DFT results

* InPb (space group Fddd): HSE density of states within about 0.4 eV of the Fermi energy 0.441 states/eV per atom
* InAl5N4P2 (space group R3): GGA-PBEsol θD from the mean sound velocity 509.2 K
* AlB2-type TaB2 (space group P6/mmm): rMS-RPBEl V/N 9.2 Å^3/atom [experimental value: volume = 8.81 Å³/atom (diffraction)]
* HgZnS2 (space group P3m1): HSE lowest zone-center optical phonon frequency (negative if imaginary) 24.59 cm^-1
* Bi4As2Se3S (space group Cm): r²SCAN E_form -0.28 eV per atom
* Sc6O (space group P-31m), ε_[0001] = -4.5%, uniaxial: r²SCAN (remark: without LO-TO splitting) highest phonon wavenumber at q = 0 (without LO–TO splitting) 374 cm^-1
* GaGeIO6 (space group P312): r2SCAN+rVV10 V/N 12.2 Å^3/atom
* TaNS (space group R-3m): optPBE-vdW E_form -1.19 eV per atom
* V4Ge3Sn (space group R3m): r2SCAN+SOC V/N 18.1 Å^3/atom
* Ta3C2 (space group P4/mbm): HSE V/N 11.9 Å^3/atom
* ZrNi3Si2 (space group P6/mmm): PET-OMat-S (machine-learned potential) E_form -0.67 eV per atom
* Y4N2S2Se (space group C2/m): DSH+SOC calculated VBM–CBM gap 2.77 eV
* VSeBr (space group P21/m), P = 6 GPa: revTPSS net magnetic moment μ 0.67 μB/atom
* Li2Ba2SbBi (space group P-6m2): SG4 lowest zone-center optical phonon frequency (negative if imaginary) 57.42 cm^-1
* Sc2ZnGa (space group P4/mmm): rev-vdW-DF2 density of states within about 0.2 eV of the Fermi energy 0.707 states/eV per atom, mean Fermi speed 3.349 10⁵ m/s
* 4H-tin disulfide, (0001) plane strained biaxially by +1%: r2SCAN+D3(BJ) (remark: without LO-TO splitting) highest phonon wavenumber at q = 0 (without LO–TO splitting) 357 cm^-1 [experimental value: unstrained SnS2 (P-3m1): highest zone-centre phonon = 339 cm⁻¹ (single crystal, room-temperature far-infrared reflectivity)]
* MoCo2Au2 (space group P-3m1): GGA-PBEsol bulk modulus K 180 GPa
* In2PAs (space group Pmc21): r²SCAN (remark: doubtful) mean electronic dielectric constant ε∞ 10.63, n_avg (long-wavelength limit, mean over directions) 3.260
* ScMoN3 (space group Ama2), (100) plane strained biaxially by +1.5%: rMS-RPBEl strain-induced change in total energy 2.567 meV/atom, mean in-plane normal stress in the tension-positive convention 2.421 GPa
* Na6OS2 (space group P-3m1): GGA-PBEsol static relative permittivity 20.0
* KNaLiVS4 (space group I-4): r²SCAN me* 1.52 mₑ
* La3Ni2 (space group Fmmm): rev-vdW-DF2 density of states within about 0.4 eV of the Fermi energy 1.180 states/eV per atom
* LiNi (space group R-3m), cell parameters taken from MgNi: GGA-PBEsol ρλ figure of merit for basal-plane transport 10.57 10⁻¹⁶ Ω m², product of resistivity and electron mean free path along the c direction 170.1 10⁻¹⁶ Ω m²
* Mo2RuAl (space group Immm): GGA-PBEsol bulk modulus K 249 GPa